We ran PET-OMat-S (machine-learned potential) on tetragonal VLuNaO₄ (I4mm, No. 107) and found that its mean atomic volume is 11.9 Å^3/atom. When monoclinic Nb₂TaN₃ (Cm, No. 8) (+0.75% uniaxial strain along [010]) is calculated with PBEsol, the mean atomic volume is 10.7 Å^3/atom. We ran SevenNet-0+D3(BJ) (machine-learned potential) on orthorhombic Zr₂MgO₅ (Cmcm, No. 63) and found that its mean atomic volume is 13.7 Å^3/atom. We ran PET-MAD-S 1.6 (machine-learned potential) on VSiC2 (P3m1) and found that its mean atomic volume is 10.9 Å^3/atom. When PbSiS3 (R3c) (-2% uniaxial strain along [0001]) is calculated with PBEsol, the mean atomic volume is 26.4 Å^3/atom. When monoclinic Sn₂GeSiO₈ (C2, No. 5) is calculated with RPBE, the mean atomic volume is 17.2 Å^3/atom. When ZrCl3 (P63/mcm) (+1.5% uniaxial strain along [1-100]) is calculated with LDA, the mean atomic volume is 24.1 Å^3/atom. In experiments on unstrained ZrCl3 (C2/m), the volume is 40.84 Å³/atom (diffraction). When hexagonal FeRbCl₃ (P6₃/mmc, No. 194) (+2% biaxial strain in the (0001) plane) is calculated with r2SCAN, the mean atomic volume is 26.6 Å^3/atom. When ZrSi4CGe4 (Imm2) is calculated with MACE-MPA-0 (machine-learned potential), the mean atomic volume is 20.1 Å^3/atom. We ran LDA on LaAu (Pm-3m) and found that its mean atomic volume is 24.9 Å^3/atom. We ran MACE-MPA-0 (machine-learned potential) on rhombohedral WTi₄C₅ (R3̄m, No. 166) and found that its mean atomic volume is 10.2 Å^3/atom. When orthorhombic Ta₂SnMgO₈ (Amm2, No. 38) (+0.5% biaxial strain in the (010) plane) is calculated with PET-OMat-S (machine-learned potential), the mean atomic volume is 14.2 Å^3/atom.